First-principles data

## RbIF, (101) thin film, thickness: approx. 8 Å, indexing: ordered cell
r²SCAN results
electron affinity: 2.49 eV

## As₂SSe₂ in R-3m, 2D form, 3L
HSEsol results
theoretical band gap: 1.00 eV
observed: bulk As2SSe2 (amorphous): optical gap = 1.94 eV

## Cu2ZnGeS2Se2 in Pmn21, (010) surface, 13.2 Å film
vdW-DF3-opt1 results
theoretical band gap: 0.55 eV
observed: Cu2ZnGeS2Se2 (alloy, I-4): band gap = 1.69 eV (film, external quantum efficiency edge)

## Fe2P-type Co₂P, substitutional Zn on the Co site (4-fold site), substitution level 1/18
MACE-MPA-0 (machine-learned potential) results
substitution energy: 1.52 eV

## Au₂SnSb in R3m, (11-20) surface plane, thickness t = 6.2 Å
GGA-PBEsol results
density of states within about 0.2 eV of the Fermi level: 0.510 states/eV per atom

## LiLaGe₂ in Pnma
r²SCAN results
density of states within about 0.4 eV of the Fermi level: 0.254 states/eV per atom

## PdNi3Ga3Al in R3, neutral C interstitial, 32-atom cell
LDA results
density of states within about 0.4 eV of the Fermi level: 0.262 states/eV per atom

## CoNiCu3 in Imm2
EAM (force field) results
volume: 11.5 Å³ per atom

## AgCu₄F₈ in C2/m, neutral F monovacancy (site 1 of 3), 26-atom supercell
GGA-PBEsol results
remark: doubtful: the average over energy may be far from the value at the Fermi level itself, and can even change the other way
density of states within about 0.4 eV of the Fermi level: 0.393 states/eV per atom
spin polarisation near the Fermi level: -81.98 %

## SrNiCu2 in R-3m, (10-10) surface, 4.7 Å film
PET-OMat-S (machine-learned potential) results
surface energy: 0.99 J/m²

## LiTlZnSe₂ in C2/m, (010) surface plane, thickness t = 4.1 Å
GGA-PBEsol results
theoretical band gap: 2.30 eV

## YRu2 in P63/mmc, (10-10) surface, 9.0 Å film
r²SCAN+SOC results
work function: 3.07 eV

## Ge₃Si₅C₆ in Cm
r²SCAN results
density of states within about 0.4 eV of the Fermi level: 0.109 states/eV per atom

## Sc₄Co₃Ga in P4/mmm, neutral Co monovacancy (site 1 of 2), 32-atom supercell
PBEsol+DMFT results
largest lasting moment of a d shell in the paramagnet: 0.333 μB
largest instantaneous moment of a d shell: 1.437 μB

## Ti₆C₅O in C2/m
GGA-PBEsol results
lowest optical phonon at the zone centre (negative if imaginary): 245.7 cm⁻¹

## Ir4PtAl5 in P4/mmm, (110) surface, 6.2 Å film
r²SCAN results
surface energy: 2.19 J/m²